DFT results

compound & symmetry & theory & ΔHf [eV per atom] & measured \\
\hline
V₂GaN & P6₃/mmc & r2SCAN & -0.86 & - \\
hemimorphite (Zn₄Si₂O₇(OH)₂·H₂O) & - & r2SCAN & -1.88 & formation enthalpy -3865 kJ/mol for Zn4Si2H4O10 (298.15 K, melt solution calorimetry) \\
Y₆IrO₁₂ & R3̄ & r2SCAN & -3.26 & - \\
Nb4SiTe4 & Pbam & r2SCAN & -0.73 & - \\
KCuZrTe₃ & Pnma & r2SCAN & -0.96 & - \\
ZnHfN₂ & P3m1 & r²SCANh & -1.20 & - \\
Rb₂Zn₃S₄ & Ibam & r2SCAN & -1.16 & - \\
Mg₃MoO₆ & R3 & r2SCAN & -2.66 & - \\